DFT results

Compound	Space group	System	experiment	Functional	Calculated electronic band gap [eV]
AlWO4F	C2/c	-	-	HSE06	5.92
Y3NbO7	C2221	-	-	HSE06	4.52
MnNiAl2	I4/mmm	-	-	r2SCAN	0.00
Cu14In6Ga7IrO28	P-3	-	-	r2SCANh	1.69
GaAsO4	P2/c	-	-	HSE06	5.33
Be3ZnPo4	P-43m	-	-	DD-r2SCANH with spin-orbit coupling	1.23
Sn2Ta2O7	Fd-3m	-	-	HSE06	2.31
2H-AgAlO2	-	start: HSE06	AgAlO2 (Pna21): band gap = 2.83 eV	GW (G0W0 from HSE06)	3.37
NaLiMgSiTe4	I-4	-	-	HSE06	2.45
SrCu2SiO4	I-42m	-	-	HSE06	1.96
Y2AlCr2F15	R-3	-	-	r2SCAN	3.19
TlBa2BiO6	P21/c	-	-	HSE06	0.62
Sr6Pb12(OH)4S15Br2	C2/m	-	-	DD-r2SCANH with spin-orbit coupling	1.24
CaY7Si8Te24	R3	-	-	r2SCAN+rVV10	0.00
HgMo2Te4	R-3m	-	-	G0W0 with spin-orbit coupling	1.16
KAgO	I4/mmm	-	-	HSE06	2.90
(C3AsN3F8)3(C3AsN3IF7)	P1	-	-	HSE06+D3	4.31
Ag3TaTe4	P-43m	-	-	r2SCAN+rVV10	1.42
NaOH·H2O	P21/c	-	-	HSE06	5.99
Ba15Sc16Ir4O45	C2/m	-	-	HSEsol	3.16
Hf2Ta5W2N10	Pmm2	-	-	r2SCAN	0.00
α-AgSbS2	C2/c	-	band gap = 1.7 eV (miargyrite)	r2SCAN+rVV10	1.47
PbHfO4	Cmmm	-	-	HSE06	2.49
CuGa3As2Se2	P-4m2	-	-	HSE06	0.97